At the r2SCAN+rVV10 level, tetragonal BiTeS4 in P4/nmm shows a magnetic moment per atom of 0.0 μB/atom.

According to r2SCAN+rVV10, the (102) facet of tetragonal ZrNbFe2Co2Ga2 in P-4m2 has a surface energy γ of 2.5 J/m^2.

At the r2SCAN meta-GGA level, hexagonal PtGa intermetallic in P63/mmc shows an E_f of -0.4 eV atom⁻¹. Measurements on PtGa (P213) find a formation enthalpy of -115 kJ/mol, or -0.594 eV per atom (give or take 0.024, by direct synthesis calorimetry).

At the r2SCAN meta-GGA level, the (0001) facet of rhombohedral Be3B6C2 in R-3c shows a surface energy γ of 0.2 J/m^2.

According to r2SCAN+U, monoclinic gadolinium vanadium oxide (Gd2VO5) in C2/c has an E_f of -3.3 eV atom⁻¹.

According to r2SCAN meta-GGA, trigonal Hf3Mn4Ni9 intermetallic in P-3m1 has a shear modulus of 75 GPa and an elastic modulus of 190 GPa.

At the r2SCAN meta-GGA level, rhombohedral iron palladium nitride (Fe21Pd7N6) in R-3 shows an E_f of -0.1 eV atom⁻¹.

At the r2SCAN+U level, monoclinic vanadium oxide (V3O5) in Cc shows a K_0 of 207 GPa. Measurements on V3O5 (phase not stated) find a bulk modulus of 269 GPa (single crystal, isothermal, linear P-V fit to 5.5 GPa, static compression).

According to HSE06 hybrid DFT, monoclinic lanthanum iron oxide (La4Fe6O15) in Cm has an E_f of -2.5 eV atom⁻¹.

At the r2SCAN+rVV10 level, tetragonal aluminum zirconium sulfide (Al2ZrS5) in I41/amd shows a computed band gap of 0.7 eV.

At the r2SCAN meta-GGA level, BaAgAs in P63/mmc shows a Debye sound velocity of 2.49 km s⁻¹, a fastest elastic wave speed in any crystal direction of 4.20 km s⁻¹, a lowest elastic wave velocity along any direction of 2.12 km s⁻¹, a polycrystalline acoustic impedance of 24.4 MRayl and a minimum lattice thermal conductivity at 300 K (Cahill model) of 0.49 W m-1 K-1.

At the r2SCAN+rVV10 level, trigonal titanium gold phosphide (TiAuP) in P3 shows a crystallographic density D_x of 9.35 g/cm^3, a signed distance to the hull of all other phases (positive above) of 98 meV per atom, a cohesive energy of 4.88 eV atom⁻¹ and a DOS at the Fermi level of 0.43 per eV per atom.

At the r2SCAN meta-GGA level, orthorhombic LaCmAu2 in Pbcm shows a maximum local moment m_max of 6.94 μ_B, a μ_0M_s of 0.00 T, a modulus of the electron spin polarization P(E_F) of 0.00 % and a magnetic energy difference ΔE = E_other − E_FM (lowest-energy other order) of -41 meV per magnetic atom.

At the r2SCAN meta-GGA level, tetragonal barium tungsten fluoride (BaWF8) in P4nc shows an E_f of -3.3 eV atom⁻¹.

According to PBEsol+DMFT at 600 K with a fixed double counting, paramagnetic, monoclinic Y2MgCo5Ni4 intermetallic in Cm has a DFT+DMFT mass enhancement factor of 2.03, a γ per formula unit (DMFT) of 106.0 mJ/(mol K²), a highest DMFT-calculated instantaneous local moment along the quantization axis of 1.59 μ_B and a largest persistent on-site moment along one axis in the paramagnetic DMFT solution of 0.86 μ_B.

According to r2SCAN meta-GGA, tetragonal dysprosium zirconium nitride (DyZr3N2) in I4/mmm has a crystallographic density D_x of 7.57 g/cm^3, a signed distance to the hull of all other phases (positive above) of 103 meV per atom and a DOS at the Fermi level of 0.44 per eV per atom.

According to r2SCAN meta-GGA, tetragonal ScBP2 in I-42d has a magnetic moment per atom of 0.0 μB/atom.

At the r2SCAN meta-GGA level, WC-type MoN in P-6m2 shows a crystallographic density D_x of 9.06 g/cm^3, a signed distance to the hull of all other phases (positive above) of 140 meV per atom, a cohesive energy of 5.62 eV atom⁻¹ and a DOS at the Fermi level of 0.53 per eV per atom. In experiments on MoN (hexagonal), the density is 9.18 g/cm³ (theoretical density).

According to r2SCAN+rVV10, triclinic molybdenum telluride (Mo2Te3) in P-1 has an E_f of -0.3 eV atom⁻¹.

At the r2SCAN meta-GGA level, trigonal Zr4Mn6InGa intermetallic in P-3m1 shows a crystallographic density D_x of 6.82 g/cm^3, a signed distance to the hull of all other phases (positive above) of 19 meV per atom, a cohesive energy of 4.21 eV atom⁻¹ and a DOS at the Fermi level of 0.75 per eV per atom.

At the r2SCAN meta-GGA level, the (112) facet of orthorhombic hafnium nickel silicide (HfNiSi) in Pnma (spin-paired calculation) shows a surface energy γ of 2.3 J/m^2.

At the spin-polarised G₀W₀@HSE06 level, CuSnO3 in P-1 (start: HSE06) shows an onset of empty d states above E_C in HSE06-based G0W0 of 0.60 eV.

According to r2SCAN+U, orthorhombic beryllium cobalt aluminum oxide (BeCoAlO4) in Pnma has a crystallographic density D_x of 4.63 g/cm^3 and a signed distance to the hull of all other phases (positive above) of 34 meV per atom.

At the r2SCAN meta-GGA level, the (311) facet of cubic Mn2Pd intermetallic in Fd-3m shows a surface energy γ of 1.0 J/m^2.